First-principles data

CoPdO2 delafossite, substitutional Bi impurity at the Co site (BiCo), 25% Bi | r²SCAN-L | density of states within about 0.4 eV of the Fermi energy 0.506 states/eV per atom
Rh5Ge7 in No. 107 | SOGGA | density of states within about 0.4 eV of the Fermi energy 0.418 states/eV per atom
Hf3Ta2NbC6 in P3m1, Sc substituting for Ta (site 1 of 2), 1 in 6 | HSE | density of states within about 0.4 eV of the Fermi energy 0.206 states/eV per atom
TiRuSi in Pnma, Hf substituting for Ti, 1 in 8 | HSE | density of states within about 0.4 eV of the Fermi energy 0.191 states/eV per atom
D019 Fe3Ge in No. 194 | r²SCAN | density of states within about 0.4 eV of the Fermi energy 0.534 states/eV per atom | spin polarization ratio near the Fermi energy -19.97 % | largest local spin magnetic moment μ_spin 2.477 Bohr magnetons; vs lab value: ordered moment = 2 μB (hexagonal kagome, Mn3Sn type, for Fe)
PdPbO2 in No. 74, neutral O vacancy (VO), 32-atom cell | r²SCAN+rVV10 (remark: doubtful: the average over energy may be far from the value at the Fermi level itself, and can even change the other way) | density of states within about 0.4 eV of the Fermi energy 0.102 states/eV per atom
MnIrCoSi in Imm2 | GGA-PBEsol | density of states within about 0.4 eV of the Fermi energy 0.382 states/eV per atom | spin polarization ratio near the Fermi energy 36.96 % | G_Hill 86.65 GPa | modulus of elasticity (Hill average) 233.5 GPa | largest local spin magnetic moment μ_spin 3.255 Bohr magnetons | ν (Hill average) 0.347
Al7Ni4Co3 in No. 6, neutral antisite Co on the Ni sublattice (CoNi) (site 1 of 4), 28-atom cell | r²SCAN+rVV10 (remark: doubtful: the cells may be in different spin or electronic states, so their differences needn't come from the stated change) | density of states within about 0.4 eV of the Fermi energy 0.350 states/eV per atom
UNCl in No. 129 | OFR2 (remark: doubtful) | density of states within about 0.4 eV of the Fermi energy 1.010 states/eV per atom | spin polarization ratio near the Fermi energy 98.67 %
TaNi7 in P-6m2, neutral Ni vacancy (site 2 of 3), 24-atom cell | HSE | density of states within about 0.4 eV of the Fermi energy 0.671 states/eV per atom
AlPt5 in No. 65 | EV93 | density of states within about 0.4 eV of the Fermi energy 0.723 states/eV per atom
CuO in No. 131, substitutional P impurity at the O site (PO), 25% P | r²SCAN | density of states within about 0.4 eV of the Fermi energy 0.314 states/eV per atom
Zn2AgSc4Mg in No. 166 | GGA-PBEsol | density of states within about 0.4 eV of the Fermi energy 0.928 states/eV per atom
Nb3W9S17ClTe6 in P31m | optB88-vdW | density of states within about 0.4 eV of the Fermi energy 0.237 states/eV per atom
Cu3Ag5 in No. 123, substitutional Pb impurity at the Ag site (PbAg) (site 2 of 3), 1 in 20 | LDA (remark: doubtful) | density of states within about 0.4 eV of the Fermi energy 0.308 states/eV per atom
Ga2ZnCu9 in No. 123, neutral Cu vacancy (VCu) (site 1 of 4), 48-atom cell | r²SCAN+rVV10 | density of states within about 0.4 eV of the Fermi energy 0.276 states/eV per atom
Ti2HfCr3N6 in No. 156, neutral N vacancy (VN) (site 4 of 6), 48-atom cell | r²SCAN | density of states within about 0.4 eV of the Fermi energy 0.309 states/eV per atom | spin polarization ratio near the Fermi energy -3.18 % | total magnetic moment per cell 31.23 Bohr magnetons | largest local spin magnetic moment μ_spin 2.575 Bohr magnetons
Sn2CuPd5 in No. 55, neutral Sn vacancy (VSn), 32-atom cell | r²SCAN | density of states within about 0.4 eV of the Fermi energy 0.265 states/eV per atom
Zn5Pd4Sr2 in No. 69 | r²SCAN | density of states within about 0.4 eV of the Fermi energy 0.341 states/eV per atom
Al2ScLa in No. 123 | MS-PBEl | density of states within about 0.4 eV of the Fermi energy 0.568 states/eV per atom
AlRh3Ca2Si4 in No. 115 | HSE | density of states within about 0.4 eV of the Fermi energy 0.408 states/eV per atom
Nb4SnC2P in P-6m2, Bi substituting for Sn, 1 in 4 | r²SCAN | density of states within about 0.4 eV of the Fermi energy 0.424 states/eV per atom
LaYPd5Ga2 in P4/mmm, Si substituting for Ga, 1 in 8 | HSE | density of states within about 0.4 eV of the Fermi energy 0.385 states/eV per atom
PtCoRh2La6 in No. 146 | HSE12s | density of states within about 0.4 eV of the Fermi energy 0.597 states/eV per atom